Computed values

1. Zr8C3N5 (#8), Si substituting for C (Si_C) (site 2 of 3), on 1 of 9 sublattice sites: PW91 density of states within about 0.4 eV of the Fermi level 0.284 states/eV per atom
2. ordered MoSSe0.5Te0.5 (#6): PBE+D3(BJ) lattice constant a 5.626 Å, lattice constant b 3.265 Å, lattice constant c 12.86 Å, density 6.503 g/cm³, mean distance to the nearest neighbour 2.474 Å, β of the conventional cell 90.69 °
3. TiPtSi (Pnma), (001) surface, 18.3 Å film: PBEsol mean distance to the nearest neighbour 2.463 Å, distance between the film's outermost nuclei 16.84 Å, shortest distance between two atoms 2.367 Å
4. InGaAlAs3 (010) surface (#44), film thickness 8.3 Å: LDA ionization energy 5.17 eV
5. Pb3Sn2S4Se (#8), neutral Sn antisite on the Pb site (Sn_Pb) (site 3 of 3), 30-atom cell, chemical potentials of the pure elements: r2SCAN (remark: doubtful: it includes the strain energy of another functional's geometry) formation energy 0.60 eV
6. GeBiSbSe4 (R3m), neutral Bi vacancy, 28-atom cell, from the pure elements: rev-vdW-DF2 formation energy 2.01 eV
7. ordered AlAs0.5Sb0.5 (11-20) surface (#160), film thickness 10.5 Å: PBEsol mean distance to the nearest neighbour 2.501 Å, distance between the film's outermost nuclei 9.236 Å, shortest distance between two atoms 2.428 Å
8. InBNSb (11-20) surface (#160), film thickness 9.0 Å: LDA work function 4.58 eV
9. LiNbS3 (11-20) surface (#148), film thickness 9.2 Å: PBEsol electron affinity 5.49 eV
10. ordered Hf0.5Zr0.5N (11-20) surface (#187), film thickness 4.7 Å: PBEsol surface energy 2.81 J/m²
11. rock salt AlN: RPBE longitudinal speed of sound in a polycrystal 11.41 km/s, transverse speed of sound in a polycrystal 7.207 km/s, elastic Debye temperature 1154 K; vs expt.: AlN (P63mc): longitudinal speed of sound 10.4 km/s, transverse speed of sound 6.4 km/s (from the single-crystal elastic constants); AlN (wurtzite, P63mc): Debye temperature 1150 K
12. YHf2Zr (Pmm2), neutral Hf-on-Zr antisite, 32-atom cell, from the pure elements: r2SCAN formation energy 0.04 eV